Computed values

Within rev-vdW-DF2, orthorhombic TaBr₂Cl₃ (Pmmn) (remark: the crystal is unstable) is found to have a reaction energy for hydrolysis to HCl of -0.82 eV per H₂O.
cubic sodium antimony disulfide (Fd3̄m) was studied in HSE, where its calculated E_g^dir equals 2.04 eV. Experimentally, NaSbS2 (alloy, Fm-3m) has a smallest direct gap of 2.0 eV (film, optical absorption).
cubic barium pernitride (Pa3̄) was studied in GGA-PBE, where its volume per atom equals 20.7 Å^3/atom. Measurements on BaN2 (C2/c) find a volume of 18.37 Å³/atom (295 K, diffraction).
Within HSE, rocksalt thulium nitride (remark: 4f levels left out) is found to have a calculated band gap of 1.02 eV.
zincblende cobalt(II) oxide (F4̄3m) (transition: Néel) was studied in r2SCAN linear response, Monte Carlo, where its Néel point calculated by the linear-response method equals 55 K. As measured, CoO (rocksalt, Fm-3m) has a Néel temperature of 293 K (bulk).
Within r²SCAN, triclinic MoLi₄O₅ (P1̄) is found to have a formation energy per atom of -2.29 eV atom⁻¹.
Within HSE, rhombohedral rubidium iodate (R3m) is found to have a calculated E_g^dir of 3.97 eV. As measured, it has an optical gap of 4.0 eV (at an unstated temperature).
Within r2SCAN+U+rVV10, triclinic MoCoBr₆ (P1) (remark: the magnetic order is undecided) is found to have a net magnetization of 0.12 Bohr magnetons per atom.
Within r2SCAN+rVV10, orthorhombic Ti₆YCl₁₆ (Pnnm) is found to have a density of 3.14 g/cm³, a decomposition energy (negative if stable) of 29 meV/atom, a cohesive energy (E_coh) of 4.40 eV atom⁻¹ and a DOS(E_F) of 0.30 per eV per atom.
Within HSE, orthorhombic MgCa₂P₂ (Pmc2₁) is found to have a calculated band gap of 2.00 eV.
cubic Sn₄Ni₃Mn₄Li₅ (P4̄3m) was studied in r²SCAN, where its maximum local magnetic moment equals 3.99 μ_B, its saturation magnetic polarisation J_s equals 0.84 T, its Fermi-level spin polarization magnitude equals 59 % and its energy gain of the FM state over the most stable alternative spin configuration equals 104 meV per magnetic atom.
Within PBEsol+DMFT at 600 K, paramagnetic, monoclinic MnCa₂O₃ (C2/c) is found to have a largest DMFT instantaneous on-site magnetic moment (z component) of 4.87 μ_B, a largest screened local moment along one axis from paramagnetic DMFT of 4.9 μ_B and a paramagnetic bandgap E_g calculated with DMFT of 4.6 eV.
Within GGA-PBE, orthorhombic Cu₃LiO₂ (Ibam) is found to have a density of 5.58 g/cm³, a decomposition energy (negative if stable) of -8 meV/atom and a cohesive energy (E_coh) of 3.87 eV atom⁻¹.
Within r2SCAN+rVV10, monoclinic Ti₂AlRbO₆ (C2/m) is found to have a calculated band gap of 3.56 eV.
tetragonal PtTl₂I₆ (P4/mnc) was studied in HSE, where its calculated E_g^dir equals 1.41 eV.
Within PBEsol+DMFT at 600 K with a fixed double counting, paramagnetic, tetragonal MnBaLiAs₂ (I4̄m2) (double counting: fixed, kelvin: 600) is found to have a DMFT-calculated electronic gap of the paramagnet of 0.0 eV, a largest screened local moment along one axis from paramagnetic DMFT of 3.7 μ_B and a largest DMFT instantaneous on-site magnetic moment (z component) of 3.81 μ_B.